As measured, NbBO4 (I41/amd) has a volume of 8.81 Å³/atom (diffraction). Within r²SCAN, NbBO4 (I41/a) is found to have an atomic volume of 8 A^3/atom.